{"formula": "YGaInP₃", "sg": "#186", "xc": "PET-MAD-S 1.6 (machine-learned potential)", "volume per atom [Å³ per atom]": 25.7}
{"formula": "AlInAg₂S₂Se₂", "sg": "#1", "xc": "optPBE-vdW", "volume per atom [Å³ per atom]": 25.4}
{"formula": "SnSi₃O₈", "sg": "#10", "xc": "DFT-PBEsol", "volume per atom [Å³ per atom]": 8.9}
{"formula": "ZnHgBe₂Te₄", "sg": "#8", "xc": "DFT-PBEsol", "volume per atom [Å³ per atom]": 26.4}
{"formula": "AlAgSe₂", "sg": "#115", "xc": "PET-OMAD-S (machine-learned potential)", "volume per atom [Å³ per atom]": 24.1, "measured": "AlAgSe2 (I-42d): volume 23.83 Å³/atom (diffraction)"}
{"formula": "L12 Pd₃Pt", "sg": "#221", "xc": "DFT-r2SCAN", "volume per atom [Å³ per atom]": 15.0}
{"formula": "Nb2Pd", "sg": "Fmmm", "case": "-0.5% biaxial strain in the (100) plane", "xc": "rev-vdW-DF2", "volume per atom [Å³ per atom]": 16.7}
{"formula": "ZnSiS₃", "sg": "#148", "xc": "r²SCAN+D3(BJ)-ATM", "volume per atom [Å³ per atom]": 17.9}
{"formula": "Al₂ZnO₄ spinel", "sg": "#227", "case": "under uniaxial strain of -2.25% in the [111] direction", "xc": "optB86b-vdW", "volume per atom [Å³ per atom]": 9.5, "measured": "unstrained Al2ZnO4 (Fd-3m): volume 9.44 Å³/atom (diffraction)"}
{"formula": "CdIr₂Ba", "sg": "#166", "xc": "rMS-RPBEl", "volume per atom [Å³ per atom]": 26.2}
{"formula": "AlGa₄PAs₄", "sg": "#160", "xc": "GFN1-xTB (tight binding)", "volume per atom [Å³ per atom]": 23.3}
{"formula": "Ga₂In₃N₄As", "sg": "#160", "case": "under uniaxial strain of +2.25% in the [0001] direction", "xc": "DFT-PBEsol", "volume per atom [Å³ per atom]": 16.1}
{"formula": "AgRbS", "sg": "#194", "xc": "DFT-PBEsol", "volume per atom [Å³ per atom]": 26.1}
{"formula": "CdSiN2", "sg": "I-42d", "xc": "DFT-r2SCAN", "volume per atom [Å³ per atom]": 11.8}
{"formula": "MgHgBeSe₃", "sg": "#44", "xc": "DFT-HSE06", "volume per atom [Å³ per atom]": 23.9}
{"formula": "Zr₃As₄", "sg": "#220", "xc": "DFT-HSE06", "volume per atom [Å³ per atom]": 19.2}
{"formula": "MoNbHf₄", "sg": "#65", "xc": "SevenNet-0 (machine-learned potential)", "remark": "doubtful: it relaxed to a cell whose proportions differ from the given one's by over 8%", "volume per atom [Å³ per atom]": 20.0}
{"formula": "Sn₂Ni₂BaO₇", "sg": "#139", "xc": "DFT-PBEsol", "remark": "not the ground state", "volume per atom [Å³ per atom]": 12.1}
{"formula": "AlTe", "sg": "#160", "xc": "r²SCAN+D3(BJ)", "volume per atom [Å³ per atom]": 31.2}
{"formula": "β-cristobalite SiO₂", "sg": "#122", "case": "under uniaxial strain of -2% in the [110] direction", "xc": "optB88-vdW", "volume per atom [Å³ per atom]": 13.3, "measured": "unstrained SiO2 (P3221): volume 12.54 Å³/atom (diffraction)"}
{"formula": "AgScOSe", "sg": "#129", "xc": "DFT-PBEsol", "volume per atom [Å³ per atom]": 16.1}
{"formula": "Ni₄CdSc", "sg": "#216", "case": "under uniaxial strain of +2% in the [001] direction", "xc": "DFT-PBEsol", "volume per atom [Å³ per atom]": 13.1}
{"formula": "Zn₃CdSeTe₃", "sg": "#38", "case": "ε_biax = +1% in the (010) plane", "xc": "PET-OMAD-S (machine-learned potential)", "volume per atom [Å³ per atom]": 28.3}
{"formula": "Al₈CoZr₂", "sg": "#123", "xc": "OFR2", "volume per atom [Å³ per atom]": 16.2}
{"formula": "TaNbAu8", "sg": "Cmmm", "xc": "DFT-PBEsol", "volume per atom [Å³ per atom]": 17.0}
{"formula": "PtSnTe₄", "sg": "#74", "xc": "DFT (LDA)", "volume per atom [Å³ per atom]": 29.0}
{"formula": "Ag5Cu3", "sg": "P4/mmm", "case": "-0.75% uniaxial strain along [110]", "xc": "r²SCAN+D4", "volume per atom [Å³ per atom]": 14.9}
{"formula": "Hg4SSe3", "sg": "Cm", "xc": "DFT-HSE06", "volume per atom [Å³ per atom]": 28.6}
{"formula": "Ni₄Ti", "sg": "#87", "xc": "EAM (force field)", "volume per atom [Å³ per atom]": 11.9}
{"formula": "TiNb₃C₂N₂", "sg": "#25", "xc": "PET-OMat-S (machine-learned potential)", "volume per atom [Å³ per atom]": 11.0}
{"formula": "ZnSbP", "sg": "#24", "xc": "DFT-r2SCAN", "volume per atom [Å³ per atom]": 22.6}
{"formula": "SrLaRu2Sn2", "sg": "P4mm", "xc": "DFT-PBEsol", "volume per atom [Å³ per atom]": 24.9}